compound	space group	system	lab value	functional	remark	result
Ca2PtIrO6	P2_1/c	-	-	r2SCAN	-	bulk modulus 184 GPa
Sc3SnB (1 1 0)	Pm-3m	-	-	PBEsol	-	surface energy 1.7 J/m2
antiperovskite Ca3SnO	-	Se_O center	-	the study of a defect (r2SCAN, against HSE06's band edges)	-	defect's formation energy in mid-gap, under the growth that favours it 2.12 eV
PrHgTl	P6_3/mmc	-	-	r2SCAN	4f moments left out	net moment 0.0 μB/atom
Zr3Co4Ge4	Immm	-	-	r2SCAN	the magnetic order is undecided	net moment 0.0 μB/atom
BaSrCaWO6	Cm	-	-	HSE06	-	energy of formation -2.8 eV/atom
PbCu2O2 (1 1 1)	C2/c	-	-	r2SCAN	-	ionization energy 4.4 eV
Sc3Fe8Al	P3m1	elements: metals	-	r2SCAN	-	energy of the cheapest swap of two unlike atoms 0.57 eV
HfTe5	Cmcm	-	band gap 0.01 eV (single crystal, 4.2 K, magneto-infrared Landau level spectroscopy)	HSE06	-	calculated band gap 0.0 eV
BaPtGe3	I4mm	-	volume 21.31 Å³/atom (293 K, diffraction)	r2SCAN	-	volume 22 Å³/atom
Sc11Mg9Ni4	Cmmm	-	-	r2SCAN	the magnetic order is undecided	largest atomic moment 0.34 μB; magnetisation 0.04 T; size of the spin polarisation at Fermi level 0.00 %; lead of parallel spins over the best other order -1 meV per magnetic atom
Fe4CoAl2 (11-20)	R-3m	-	-	RPBE	-	adsorption energy of COOH by RPBE -0.89 eV; adsorption energy of HCOO by RPBE -1.40 eV; adsorption energy of COOH less that of HCOO by RPBE 0.515 eV
Ti16Ga8Ge16Si8H	Pmm2	spin-restricted	-	r2SCAN	-	density 6.04 g/cm³; cohesive energy 4.51 eV/atom; states at Fermi level 0.273 per eV per atom
ScSbTe3	P2_1/m	-	-	r2SCAN	-	electronic permittivity by r2SCAN 13.54
KF	Fm-3m	-	band gap 10.7 eV (rocksalt)	r2SCAN+rVV10	-	calculated band gap 6.9 eV
Mg8Sc15AlO32	R-3m	-	-	r2SCAN0	-	energy of formation -3.6 eV/atom